Task: estimate the r2SCAN+rVV10 result for RuSi2Se2 (P21/c).
Answer: cell volume per atom 17.9 Å³ per atom

Q: What does r2SCAN+rVV10 give for BNH (C2/m)?
A: The cell volume per atom is 8.6 Å³ per atom.

Q: What does r2SCAN give for Ni3P2 (C2/m)?
A: The cell volume per atom is 11.7 Å³ per atom.

Q: What does r2SCAN give for CsBiSc2O6 (R-3)?
A: The cell volume per atom is 19.4 Å³ per atom.

Task: estimate the HSE06 result for MgBeMn2Al4Mo3O16 (P3m1).
Answer: cell volume per atom 10.1 Å³ per atom

Task: estimate the B3LYP result for Ca2TiO4 (I4/mmm).
Answer: cell volume per atom 12.6 Å³ per atom

Task: estimate the HSE06+D3 result for Rb2PbO3 (Cmc21).
Answer: cell volume per atom 19.5 Å³ per atom
As measured, it has a volume of 20.34 Å³/atom (diffraction).

Task: estimate the r2SCAN result for Dy2Se3 (Pnma).
Answer: cell volume per atom 24.4 Å³ per atom

Q: What does r2SCAN+U give for cubic SnWO4?
A: The cell volume per atom is 16.7 Å³ per atom.
When SnWO4 (Pnna) is measured, the volume is 13.65 Å³/atom (diffraction).

Task: estimate the r2SCAN result for Hf5Si3B (P63/mcm).
Answer: cell volume per atom 16.7 Å³ per atom

Q: What does r2SCAN+rVV10 give for MgGe4Se5 (R3m)?
A: The cell volume per atom is 21.8 Å³ per atom.

Q: What does r2SCANh give for HgAl3BiSb2Te (Pmm2)?
A: The cell volume per atom is 31.5 Å³ per atom.